DFT results

| crystal | space group | system | method | remark | result | expt. |
|---|---|---|---|---|---|---|
| α-cristobalite SiO2 | P4_12_12, #92 | uniaxially strained by -1% along [110] | BKS (force field) | - | volume 13.1 Å³/atom | unstrained SiO2 (P41212): volume 14.11 Å³/atom (10 K, diffraction) |
| Pb2SnTiO6 | Fm-3m | - | PBEsol | - | bulk modulus 176 GPa | - |
| ordered Mg0.25Zn0.75Se | Pm-3m, #221 | - | SevenNet-0 (machine-learned potential) | - | energy of formation -0.61 eV/atom | - |
| Pd2BiSb | P-6m2, #187 | - | vdW-DF-cx | - | density of states at the Fermi level 0.470 states/eV per atom; mean Fermi velocity 8.444 10⁵ m/s | - |
| ordered CdS0.5Te0.5 | R-3m, #166 | - | PBEsol | - | volume 23.3 Å³/atom | - |
| CaAgAs | P-62m, #189 | (0001) in-plane biaxial strain of -1.6% | PBE+D3(BJ) | - | lowest optical phonon at the zone centre (negative if imaginary) 82.95 cm⁻¹ | - |
| rock-salt HfN | Fm-3m | - | PBE | doubtful: it includes the strain energy of another functional's geometry | energy relative to the P63/mmc structure -25.11 meV/atom | - |
| diamond (C) | - | uniaxially strained by +4.5% along [001] | PBEsol | - | volume 5.8 Å³/atom | unstrained C (Fd-3m): volume 5.67 Å³/atom (323 K, diffraction) |
| Mg5ZnO6 | C2/m, #12 | (010) in-plane biaxial strain of +1.5% | PBE | - | longest distance from O to its first shell of neighbours 2.193 Å; strain normal to the (010) plane -0.673 % | - |
| CaCu5-type YCo5 | - | - | WC | - | net moment 1.15 μB/atom | saturation moment per atom 1.388 μB |
| La3YO6 | P3m1 | -2% uniaxial strain along [1-100] | revPBE | doubtful | hole mass (harmonic mean over directions) 2.140 m_e | - |
| LiAu2P2 | I4/mmm, #139 | - | PET-OMAD-S (machine-learned potential) | - | volume 17.7 Å³/atom | - |
| Cd2HgZnTe4 | P3m1 | - | SevenNet-0 (machine-learned potential) | without LO-TO splitting | top optical phonon 156 cm-1 | - |
| Ba2PbTiO6 | Fm-3m, #225 | - | r2SCAN | without LO-TO splitting | top optical phonon 735 cm-1 | - |
| NaMgP | P6_3mc, #186 | - | HSEsol | - | calculated band gap 1.46 eV | - |
| orthorhombic NiGe | Pnma, #62 | uniaxially strained by +2% along [010] | LDA | - | volume 12.7 Å³/atom | unstrained NiGe (Pnma): volume 13.40 Å³/atom (diffraction) |
| ordered Sn0.5Si0.5O2 | P2, #3 | uniaxially strained by +1% along [010] | PBEsol+D3 | - | mean electron mass 0.46 m_e | - |
| Ru2FePb | Fm-3m, #225 | - | LDA | - | net moment 1.02 μB/atom | - |
| Ti2CN | P4/mmm | - | PBEsol | - | volume 9.6 Å³/atom | - |
| AlGa2PAs2 | Imm2, #44 | - | PET-OMAD-S (machine-learned potential) | - | energy of formation -0.38 eV/atom | - |
| TiSiO4 | Cmmm, #65 | (010) in-plane biaxial strain of -0.8% | GW (G₀W₀@PBE) | - | calculated band gap 2.81 eV | - |
| Li2CSe3 | P63/mcm | - | r2SCAN | - | density of states within about 0.4 eV of the Fermi level 0.122 states/eV per atom | - |
| CoRh | P-6m2 | - | PBE | - | volume 12.9 Å³/atom | - |
| ordered GaP0.4As0.4Sb0.2 | Cm, #8 | under biaxial strain of -4.5% in the (001) plane, other dimensions fixed | GFN1-xTB (tight binding) | - | energy relative to the unstrained cell 49.30 meV/atom; mean in-plane stress, positive in tension -8.083 GPa | - |